{"compound": "Sn5Sr3", "space_group": "Cmcm", "lab value": "volume 30.90 Å³/atom (diffraction)", "method": "r2SCAN meta-GGA", "atomic volume [Å^3/atom]": 31.8}
{"compound": "RuP4H4", "space_group": "C2221", "method": "r2SCAN meta-GGA", "atomic volume [Å^3/atom]": 12.0}
{"compound": "Na2SO4-III", "lab value": "density 2.697 g/cm³ (III, 298 K); Na2SO4 (Fddd): cohesive energy 2877.2 kJ/mol (enthalpy of atomisation at 298.15 K)", "method": "DFT (PBE)", "density ρ [g/cc]": 2.58, "signed distance to the hull of all other phases (positive above) [meV atom⁻¹]": -125, "cohesive energy (E_coh) [eV/atom]": 4.32}
{"compound": "SnMn2O6", "space_group": "P42/mnm", "method": "r2SCAN+U", "atomic volume [Å^3/atom]": 10.2}
{"compound": "CdB2O4", "space_group": "C2/c", "method": "HSE06 hybrid DFT", "calculated bandgap energy [eV]": 5.24}
{"compound": "SnAlLi", "space_group": "P63mc", "method": "DFT (PBE)", "heat of formation [eV/atom]": -0.18}
{"compound": "RbFeScF6", "space_group": "I-4m2", "method": "r2SCAN meta-GGA", "density ρ [g/cc]": 3.60, "signed distance to the hull of all other phases (positive above) [meV atom⁻¹]": 44, "cohesive energy (E_coh) [eV/atom]": 5.00}
{"compound": "V2Al", "space_group": "I4/mmm", "system": "(101) surface", "method": "r2SCAN meta-GGA", "surface energy [J/m²]": 2.25}